Simulation summary

1. Al2GaInO6 (space group C2/c, No. 15), (001)-oriented surface, 5.2 Å film: DFT-HSE06 theoretical smallest direct gap 3.078 eV
2. Al2In3N3P2 (space group Cm, No. 8), (010)-oriented surface, 5.4 Å film: DFT-r2SCAN theoretical smallest direct gap 1.148 eV
3. Cl3LiZn (space group C2/m, No. 12), two-dimensional structure, 2 layers: vdW-DF-cx theoretical smallest direct gap 4.465 eV
4. MgN2Zn2 (space group P-3m1, No. 164), (10-11)-oriented surface, 12.8 Å film: HSEsol theoretical smallest direct gap 1.285 eV
5. ilmenite-type zinc metastannate: HLE16 theoretical smallest direct gap 2.910 eV; vs experiment: optical gap = 3.7 eV (at an unstated temperature, by optical absorption)
6. K2Mg2O7Si2 (space group P-31m, No. 162), (10-10)-oriented surface, 4.4 Å film: r²SCAN+rVV10 theoretical smallest direct gap 3.788 eV
7. CsSnF2Br (space group Cm), (010) surface, 3.6 Å film: BEEF-vdW theoretical smallest direct gap 3.288 eV
8. AlAs3Ga2 (space group C2, No. 5), (100)-oriented surface, 12.0 Å film: DFT (LDA) theoretical smallest direct gap 0.881 eV
9. Ba2O2S2Si (space group P2_1/m, No. 11), (010)-oriented surface, 12.1 Å film: DFT-PBEsol theoretical smallest direct gap 3.272 eV
10. Pb4SnS4Se (space group Cm): HSE03 theoretical smallest direct gap 0.531 eV
11. LaPPd (space group P6_3/mmc, No. 194), (11-20)-oriented surface, 6.3 Å film: DFT-r2SCAN (remark: doubtful: the gap is so narrow that the bands may be crossed or inverted) theoretical smallest direct gap 0.116 eV
12. LuO6ScY2 (space group P-6m2, No. 187), (11-20)-oriented surface, 3.6 Å film: DFT-HSE06 theoretical smallest direct gap 4.606 eV
13. PtS2Se2Sn (space group Cm, No. 8), two-dimensional structure, 2 layers: rVV10 theoretical smallest direct gap 0.905 eV
14. Br6Cs2Ge (space group Fm-3m, No. 225): DFT-r2SCAN theoretical smallest direct gap 1.227 eV
15. Rb2PBr5, (100) film, about 12 Å thick (on the ordered crystal's own axes): DFT (LDA) theoretical smallest direct gap 2.091 eV
16. BGaP2 (space group P3m1, No. 156), (11-20)-oriented surface, 3.5 Å film: DFT-HSE06 theoretical smallest direct gap 2.281 eV
17. Mo2SSeTe2 (space group Cm, No. 8), two-dimensional structure, 4 layers: HSE06+D3 theoretical smallest direct gap 1.275 eV
18. Bi2InS4I (space group C2/m), (010) surface, 9.8 Å film: DFT (LDA) theoretical smallest direct gap 1.483 eV
19. AgAsFLa, (100)-oriented film, about 8 Å thick (on the ordered crystal's own axes), with Br for the outermost F: DFT-r2SCAN (remark: doubtful: the gap is so narrow that the bands may be crossed or inverted) theoretical smallest direct gap 0.157 eV
20. Br2Sr2Te (space group P-3m1, No. 164), (11-20)-oriented surface, 4.7 Å film: DFT-HSE06 theoretical smallest direct gap 3.955 eV
21. F2O6P2Zr (space group P-3m1, No. 164): r²SCAN+D3(BJ) theoretical smallest direct gap 4.824 eV
22. Ba2InO3Br (space group P4/nmm), (100) surface, 4.2 Å film: DFT-HSE06 theoretical smallest direct gap 2.882 eV
23. InSSb3Te5 (space group Cm, No. 8): HSE06+D3 theoretical smallest direct gap 0.779 eV
24. InSbS4 (space group P2/m), sheet, 3 layers: DFT (LDA) theoretical smallest direct gap 0.547 eV
25. K2CuCoH6 (space group P-3m1): DFT-r2SCAN theoretical smallest direct gap 1.513 eV
26. CdZnS2 (space group Pmn21), (110) surface, 10.2 Å film: DFT-HSE06 theoretical smallest direct gap 2.827 eV
27. I2O2Sr2Zn (space group I4/mmm, No. 139): rVV10 theoretical smallest direct gap 2.348 eV
28. FrRb2TaTe4 (space group I-42m, No. 121): OFR2 theoretical smallest direct gap 1.524 eV
29. AuBaScTe3 (space group P2_1/m, No. 11), (110)-oriented surface, 11.5 Å film: mBEEF theoretical smallest direct gap 1.267 eV
30. ordered InP0.6As0.4 (space group C2, No. 5), (100)-oriented surface, 9.4 Å film: DFT-HSE06 theoretical smallest direct gap 1.591 eV; vs experiment: InP0.6As0.4 (alloy, F-43m): band gap = 0.93 eV (film, 4 K, photoluminescence)
31. AlBiSe (space group P21/m): GAM theoretical smallest direct gap 0.777 eV
32. Na2O2Sr (space group P-3m1, No. 164), (11-20)-oriented surface, 7.5 Å film: DFT-PBEsol theoretical smallest direct gap 1.944 eV